First-principles data

C6H11NO5 (#1) (uniaxial strain ∥ [010]: +1.5%, transverse dimensions constant) was studied in DD-r2SCANH, where its theoretical minimum direct band gap equals 9.400 eV.
Mo4S3Te5 (#8) (applied [001]–[010] shear of +3%) was studied in DFT-HSE06, where its theoretical minimum direct band gap equals 1.386 eV.
Within HSE06+D3(BJ), C7H10O5 (#4) (pressure: 6 GPa) is found to have a theoretical minimum direct band gap of 6.168 eV.
scheelite-type CaMoO4 (I41/a) (+2% biaxial strain in the (001) plane, other dimensions held) was studied in DFT-PBEsol, where its theoretical minimum direct band gap equals 3.388 eV. Experimentally, unstrained CaMoO4 (tetragonal scheelite, I41/a) has a band gap of 3.79 eV (powder, UV-vis diffuse reflectance).